* Ir2AuZn3(110) surface [P4/mmm], 8.7 Å film: r²SCAN+SOC (remark: doubtful: it includes the strain energy of another functional's geometry) specific surface energy 1.57 J/m2
* ordered In0.75Al0.25As [R-3m]: r2SCAN electronic DOS in a window of about ±0.4 eV centered on the Fermi energy 0.444 states/eV per atom
* Co2Al3Si [Fd-3m]: r2SCAN electronic DOS in a window of about ±0.4 eV centered on the Fermi energy 0.318 states/eV per atom
* Ni3Ge [Pmmn]: TASK computed band-gap energy 0.00 eV
* MnAl6Si2(10-10) surface [P-62m], 5.9 Å film: LDA work function φ 4.26 eV
* Cd3Sn3WO12 [R3], neutral missing Cd atom, 38-atom cell, from the pure elements: PBEsol ΔE_f 5.34 eV
* chalcopyrite ZnGeAs2 [I-42d], Pd on the Zn site, 25% Pd: rSCAN computed HOMO-LUMO energy gap ΔE_HL 0.000 eV
* Cs4RhO4(010) surface [C2/m], 9.9 Å film: HSE06 valence band maximum below the vacuum level 4.34 eV
* Ga4Al3AsSb6 [P1], neutral As antisite on the Al site (site 1 of 3), 42-atom cell: r2SCAN average nearest-neighbor outward relaxation at the defect site 0.113 Å, largest host-atom relaxation distance 0.144 Å
* La2YIn3Te6(010) surface [C2/m], 6.7 Å film: BEEF-vdW valence band maximum below the vacuum level 3.91 eV
* Ruddlesden-Popper Sr2TiO4(100) surface, 5.8 Å film: HSE06 computed band-gap energy 3.28 eV [lab value: bulk Sr2TiO4 (I4/mmm): band gap = 3.5 eV (powder, UV-Vis against BaSO4)]
* ZrTiSnS6, neutral Sn-on-Ti antisite in a sheet, 36-atom cell, from the pure elements: LDA (remark: doubtful: it includes the strain energy of another functional's geometry) ΔE_f 3.02 eV
* Ir6Zn5Ge [Cmmm], neutral missing Zn atom (site 3 of 3), 36-atom cell, from the pure elements: PBEsol ΔE_f 2.61 eV
* Zr2Mo3Si4 [P21/c], (010) surface, 13.4 Å film: AM05 work function φ 3.37 eV
* Pb3SSeTe [P3m1], Bi on the Se site (site 2 of 2), 1 in 6: PET-OMat-S (machine-learned potential) substitutional energy 1.89 eV
* Pd5Se8 [I-4m2], neutral missing Pd atom (6-fold site), 26-atom cell, Pd-rich: LAK (remark: doubtful: it includes the strain energy of another functional's geometry) ΔE_f 1.99 eV